DFT results

- CdAl4 (R-3m, rhombohedral): SevenNet-0 (machine-learned potential) formation energy per atom 0.05 eV per atom
- AlB3N3P (Cm, monoclinic): PET-MAD-S 1.6 (machine-learned potential) formation energy per atom -0.75 eV per atom
- Bi2O2Se (I4/mmm, tetragonal): PBE volume 19.1 Å3/atom; vs observed: volume = 18.49 Å³/atom (diffraction)
- Ba3SrBi2 (Immm, orthorhombic): PBE lowest optical-branch frequency at the BZ center (negative for an imaginary mode) 36.57 cm-1
- Mg2SSe (P3m1, trigonal), (11-20) surface, d_slab = 10.3 Å: PBE+D3(BJ) ionization potential 6.30 eV
- SrPb2Sn3O6, isolated sheet: PBE (remark: doubtful) ionization potential 3.09 eV
- Rb2N2O3S3 (Pm, monoclinic): LDA (remark: doubtful: it includes the strain energy of another functional's geometry) formation energy per atom -0.70 eV per atom
- GeSb2Se4 (R3m, rhombohedral), isolated sheet, 1-layer-thick film: rev-vdW-DF2 average nearest-neighbor distance 2.785 angstrom, thickness between the outermost atoms 10.53 angstrom, unit cell dimension a 3.988 angstrom
- WTe2, Se on the Te site in a sheet, 1 out of 24: PBEsol calculated widest band gap in the vicinity of the Fermi level 1.234 eV, calculated energy gap between occupied and unoccupied states 1.234 eV
- low cristobalite (SiO2), neutral Si monovacancy, supercell of 24 atoms: PBEsol+D3(BJ) net magnetic moment of the simulation cell (spin only) 4 Bohr magnetons, maximum site-projected spin moment 0.861 Bohr magnetons
- HfZr5N6 (C2/m, monoclinic), (010) surface, d_slab = 9.6 Å: r2SCAN (remark: doubtful: it includes the strain energy of another functional's geometry) surface energy 2.70 J/m^2
- moncheite (PtTe2): PBE (remark: doubtful: it includes the strain energy of another functional's geometry) formation energy per atom -0.38 eV per atom; vs observed: formation enthalpy = -14 kcal/mol, or -0.202 eV/atom (298 K)
- AgAl (R-3m, rhombohedral), (11-20) surface, d_slab = 7.3 Å: WC N(E) within ~0.2 eV of EF 0.333 states/eV per atom
- CaAsTe3 (R-3, rhombohedral), isolated sheet, 1-layer-thick film: HSE06@PBE conduction band minimum below the vacuum level 4.48 eV
- zinc-blende GaAs (F-43m), (110) surface, 6.1 Å film: HSE06@PBE ionization potential 5.37 eV; vs observed: ionisation energy = 5.5 eV (zinc blende, single crystal, (110) face, cleaved in UHV)
- WTiSi2 (P-6m2, hexagonal), (010) surface, d_slab = 8.9 Å: BLYP N(E) within ~0.2 eV of EF 0.810 states/eV per atom